Simulation summary

formula & symmetry & case & experiment & method & remark & result \\
\hline
Cu$_7$NiAl$_8$S$_{16}$ & P-4m2, no. 115 & - & - & PBEsol & - & B$_0$ 93 GPa \\
ScCo$_6$Ga$_6$ & Immm, no. 71 & - & - & PBEsol & - & enthalpy of formation -0.37 eV per atom \\
Y2MoO5 & P42/m & - & - & r²SCAN & - & atomic volume 13.3 Å3/atom \\
ScInSe3 & P63mc & - & - & r²SCAN+rVV10 & - & total magnetic moment per atom 0.00 μB per atom \\
Co$_3$Sb$_4$ & C2/m, no. 12 & - & - & r²SCAN+rVV10 & - & ρ$_{calc}$ 8.70 g/cc; atomization energy per atom 3.75 eV per atom; density of states at the Fermi energy 0.637 per eV per atom \\
VWCu$_2$ & P2$_1$/m, no. 11 & - & - & r²SCAN & the magnetic order is undecided & total magnetic moment per atom 0.04 μB per atom \\
SnWO$_3$ & P1, no. 1 & - & - & r²SCAN+rVV10 & - & atomic volume 14.7 Å3/atom \\
LaBiZnO$_4$ & P4/nmm, no. 129 & - & - & r²SCAN+rVV10 & - & ρ$_{calc}$ 6.94 g/cc; energy above the lowest-energy combination of other phases 162 meV atom⁻¹; atomization energy per atom 5.00 eV per atom; density of states at the Fermi energy 0.06 per eV per atom \\
CuWO3 & Cmmm & no spin & - & r²SCAN & - & enthalpy of formation -1.76 eV per atom \\
Cs$_2$FeVSe$_4$ (101) surface & P4$_2$22, no. 93 & - & - & r²SCAN+rVV10 & may be polar & surface energy per unit area 0.46 J/m² \\
Co$_3$Ag$_3$Sb$_4$ & P2$_1$/m, no. 11 & - & - & r²SCAN+rVV10 & - & max. atomic moment 0.57 μB; volume magnetization μ$_{0M}$ 0.00 T; spin polarization ratio at the Fermi energy (absolute value) 0.00 %; energy by which FM order is favored over the best competing order -4 meV per magnetic atom \\
Li$_2$Ba$_2$Mn$_6$P$_4$OSe$_2$ & I4/mmm, no. 139 & - & - & r²SCAN & - & B$_0$ 59 GPa \\
Mn2VO6 & P42/mnm & - & - & r²SCAN+U & - & B$_0$ 239 GPa \\
In3SbS4 & P1 & no spin & - & r²SCAN+rVV10 & - & atomic volume 22.8 Å3/atom \\
Ta$_4$N & I4/mmm, no. 139 & - & - & r²SCAN & - & ρ$_{calc}$ 15.92 g/cc; energy above the lowest-energy combination of other phases 49 meV atom⁻¹; atomization energy per atom 7.90 eV per atom; density of states at the Fermi energy 0.37 per eV per atom \\
Ba$_3$Ta$_4$O$_{12}$ & P4/mmm, no. 123 & - & - & r²SCAN & - & B$_0$ 204 GPa \\
Bi$_2$CrSbS$_6$ & P2$_1$/m, no. 11 & - & - & r²SCAN & - & computed E$_{gap}$ 1.28 eV \\
Mn$_3$Ru$_3$GaGe & P-6m2, no. 187 & - & - & r²SCAN & - & enthalpy of formation -0.12 eV per atom \\
CeTiO$_4$ & C2/c, no. 15 & - & - & r²SCAN & - & atomic volume 12.0 Å3/atom \\
Ag$_2$CuO(SeO$_3$) & P-1, no. 2 & - & - & r²SCAN+rVV10 & - & max. atomic moment 0.58 μB; volume magnetization μ$_{0M}$ 0.00 T; energy by which FM order is favored over the best competing order -36 meV per magnetic atom \\
Cs$_2$NiO$_3$ & Cmcm, no. 63 & - & - & r²SCAN & - & total magnetic moment per atom 0.00 μB per atom \\
CoRuO$_2$(BO$_3$) & P2$_1$/c, no. 14 & - & - & r²SCAN+U & - & enthalpy of formation -1.62 eV per atom \\
RhGa$_3$ & Cmcm, no. 63 & - & RhGa3 (Cmc21): volume 15.56 Å³/atom (diffraction) & r²SCAN & - & atomic volume 15.6 Å3/atom \\
V$_3$Mn$_2$C$_4$ & P-3m1, no. 164 & - & - & r²SCAN & - & atomic volume 9.4 Å3/atom \\
Ti$_{13}$Mn$_5$Cu$_6$O$_4$ & Cm, no. 8 & - & - & r²SCAN & - & shear modulus 92 GPa; modulus of elasticity in tension 227 GPa \\
ZrF$_4$ & Cmme, no. 67 & - & ZrF4 (P42/m): volume 12.04 Å³/atom (293 K, diffraction) & r²SCAN+rVV10 & - & atomic volume 12.5 Å3/atom \\
LaTbMgGa & F-43m & - & - & r²SCAN & - & ρ$_{calc}$ 6.13 g/cc; energy above the lowest-energy combination of other phases 75 meV atom⁻¹; density of states at the Fermi energy 0.66 per eV per atom \\
Cr$_7$Ge & R-3m, no. 166 & - & - & r²SCAN & - & total magnetic moment per atom 0.25 μB per atom \\
ScIrSi & Pnma, no. 62 & - & - & r²SCAN & - & atomic volume 15.9 Å3/atom \\
Ge$_2$B$_2$O$_7$ & C2/m, no. 12 & - & - & AFQMC on cohesion (against r²SCAN) & - & change in cohesive energy on going from DFT to auxiliary-field QMC -0.01 eV per atom \\
V$_5$O$_6$ & Fddd, no. 70 & element: Li & - & r²SCAN & - & computed energy gap E$_g$ of the lithium-filled host 0.00 eV \\
MoO$_3$ & R-3c, no. 167 & - & - & r²SCAN & - & total magnetic moment per atom 0.00 μB per atom \\